Computed values

HSE06 run on BaZrSe3 (barium zirconium selenide) in Pm-3m finished: calculated smallest direct band-gap energy Eg,dir = 1.16 eV, calculated electronic band gap Eg with SOC included = 0.58 eV, calculated SOC-corrected minimum direct gap = 0.97 eV
HSE06 run on NbTlRb2Cl6 in I4/m finished: calculated smallest direct band-gap energy Eg,dir = 1.75 eV
HSE06 run on Nb2CrO6 in P42/mnm finished: calculated smallest direct band-gap energy Eg,dir = 1.03 eV
HSE06 run on Na3Mg2RuO6 in C2/m finished: calculated smallest direct band-gap energy Eg,dir = 2.98 eV
GW (G0W0 from r2SCAN) run on VAg3Se3S in R3m finished: calculated smallest direct band-gap energy Eg,dir = 1.82 eV, quasi-particle pole strength at the valence band top = 0.74, renormalisation factor Z at the conduction-band minimum = 0.67, calculated electronic band gap Eg with SOC included = 1.55 eV, calculated SOC-corrected minimum direct gap = 1.82 eV
HSE06 run on Ba3O2Cl2 in C2/m finished: calculated smallest direct band-gap energy Eg,dir = 4.28 eV, calculated electronic band gap Eg with SOC included = 3.85 eV
HSE06 run on Be2Ba3O5 in P21/c finished: calculated smallest direct band-gap energy Eg,dir = 5.10 eV, calculated electronic band gap Eg with SOC included = 5.01 eV
HSE06 run on SnTiNiS3 in P21/m finished: calculated smallest direct band-gap energy Eg,dir = 0.58 eV, calculated electronic band gap Eg with SOC included = 0.55 eV, calculated SOC-corrected minimum direct gap = 0.58 eV
HSE06 run on HgCu2Rb3F9 in P-3m1 finished: calculated smallest direct band-gap energy Eg,dir = 3.03 eV
HSE06 run on C6H16Cl2N2 in P21/c finished: calculated smallest direct band-gap energy Eg,dir = 7.22 eV, calculated electronic band gap Eg with SOC included = 7.01 eV
HSE06 run on UCoLiS3 in P21/m finished: calculated smallest direct band-gap energy Eg,dir = 1.12 eV
HSE06 run on Rb2PbSe2O6 in R-3m finished: calculated smallest direct band-gap energy Eg,dir = 4.77 eV, calculated electronic band gap Eg with SOC included = 3.99 eV, calculated SOC-corrected minimum direct gap = 4.44 eV
r2SCAN+rVV10 run on C18H30F2O2P2 in P-1 finished: calculated smallest direct band-gap energy Eg,dir = 3.20 eV
GW (G0W0 from r2SCAN) run on GaY3O6 in Cmc21 finished: calculated smallest direct band-gap energy Eg,dir = 6.19 eV, quasi-particle pole strength at the valence band top = 0.78, renormalisation factor Z at the conduction-band minimum = 0.84, calculated electronic band gap Eg with SOC included = 6.03 eV, calculated SOC-corrected minimum direct gap = 6.19 eV; vs observed: band gap = 5.49 eV (powder, UV-visible absorption)
HSE06 run on V2CaO4 in P1 finished: calculated smallest direct band-gap energy Eg,dir = 2.18 eV; vs observed: V2CaO4 (Pnma): optical gap = 0.07 eV (onset of optical conductivity, optical conductivity from reflectivity)
r2SCAN+rVV10 run on BaCsAs in Pnma finished: calculated smallest direct band-gap energy Eg,dir = 1.55 eV
HSE06 run on monoclinic neodymium niobate (remark: 4f levels left out) finished: calculated smallest direct band-gap energy Eg,dir = 5.35 eV
HSE06 run on SrCs2H2F2 in I4/mmm finished: calculated smallest direct band-gap energy Eg,dir = 4.80 eV, calculated electronic band gap Eg with SOC included = 4.65 eV
GW (G0W0 from r2SCAN) run on BiSe2 (bismuth diselenide) in C2/m finished: calculated smallest direct band-gap energy Eg,dir = 1.18 eV, quasi-particle pole strength at the valence band top = 0.75, renormalisation factor Z at the conduction-band minimum = 0.79, calculated electronic band gap Eg with SOC included = 0.62 eV, calculated SOC-corrected minimum direct gap = 0.62 eV
HSE06 run on Zn2(BO3)(OH)·H2O in P1 finished: calculated smallest direct band-gap energy Eg,dir = 5.55 eV, calculated electronic band gap Eg with SOC included = 5.19 eV
HSE06 run on C26H20MnN10O4S2 in P-1 finished: calculated smallest direct band-gap energy Eg,dir = 2.13 eV
r2SCAN run on AmK3O4 in P2/c finished: calculated smallest direct band-gap energy Eg,dir = 0.65 eV, calculated electronic band gap Eg with SOC included = 0.51 eV
HSE06 run on NaPb2AlF8 in P-1 finished: calculated smallest direct band-gap energy Eg,dir = 6.18 eV, calculated electronic band gap Eg with SOC included = 5.70 eV, calculated SOC-corrected minimum direct gap = 5.83 eV
HSE06 run on Sr2OSe in P4/nmm finished: calculated smallest direct band-gap energy Eg,dir = 3.42 eV, calculated electronic band gap Eg with SOC included = 3.36 eV